Simulation summary

Q: What does MACE-MPA-0 (machine-learned potential) give for MnSnTe3 in #146 (remark: doubtful: it relaxed to a cell whose proportions differ from the given one's by over 8%; without LO-TO splitting)?
A: The highest-frequency Γ mode without LO–TO splitting is 165 cm-1.

Task: estimate the r²SCAN result for Mg2Cd4Se3Te3 in #156.
Answer: directionally averaged hole effective mass (harmonic mean) 0.338 m_0

Q: What does SevenNet-l3i5 (machine-learned potential) give for Fe3Si in Pm-3m?
A: The formation enthalpy is -0.35 eV atom⁻¹.
When Fe3Si (Fm-3m) is measured, the formation enthalpy is -93.8 kJ/mol (298 K).

Q: What does GGA-PBEsol give for B2 CuPd in #221 (+1% (001) biaxial strain)?
A: The theoretical E_g is 0.00 eV.
Experimentally, unstrained CuPd (Pm-3m) has a band gap of 0 eV (metallic, no gap).

Task: estimate the HSE result for a sheet of tungsten diselenide (WSe2).
Answer: theoretical E_g (direct) 2.005 eV

Task: estimate the HSE06@PBE result for La2LuAlO6 in #12 (uniaxially strained by -0.8% along [001]).
Answer: theoretical E_g (direct) 6.224 eV

Task: estimate the PET-OMAD-S (machine-learned potential) result for TiVGe4 in #22 (-0.8% (001) biaxial strain).
Answer: strain energy 1.424 meV/atom and average in-plane stress (tensile positive) -1.962 GPa

Q: What does GGA-PBE give for BaTiO3 in Pm (+0.5% biaxial strain in the (001) plane)?
A: The strain energy is 1.368 meV/atom and the average in-plane stress (tensile positive) is -0.014 GPa.